Computed values

[PBE] MnGeS2 (space group C2/m), (001) in-plane biaxial strain of -1.5%: maximum spin magnetic moment on a single atom = 4.171 Bohr magnetons, elastic strain energy = 3.217 meV/atom, avg. in-plane stress (+ = tension) = -1.748 GPa
[LDA] NiPSe3 (space group R3), (0001) in-plane biaxial strain of +0.75%: maximum spin magnetic moment on a single atom = 0.923 Bohr magnetons
[mBJ] iron gallium oxide (Fe3GaO6) (space group R3), (0001) plane strained biaxially by +1%, remaining dimensions unchanged: maximum spin magnetic moment on a single atom = 4.093 Bohr magnetons
[PBE] MnO2 (space group P42nm): maximum spin magnetic moment on a single atom = 2.241 Bohr magnetons [experimental value: MnO2 (P42/mnm): ordered moment 2.34 μB (for Mn)]
[r²SCAN] lithium cobalt platinum oxide (LiCoPtO4) (space group Imma): maximum spin magnetic moment on a single atom = 0.000 Bohr magnetons
[PBE] lutetium iron germanide (LuFeGe) (space group Pnma): maximum spin magnetic moment on a single atom = 1.650 Bohr magnetons
[PBE+U] lead cobalt vanadium oxide (Pb2CoV2O8) (space group P21/m): maximum spin magnetic moment on a single atom = 2.660 Bohr magnetons
[PBEsol] cesium manganese sulfide (Cs2MnS2) (space group Ibam), uniaxial strain ∥ [001]: +1.5%: maximum spin magnetic moment on a single atom = 4.163 Bohr magnetons, elastic strain energy = 0.913 meV/atom, stress along the uniaxial loading direction (positive for tension) = 0.650 GPa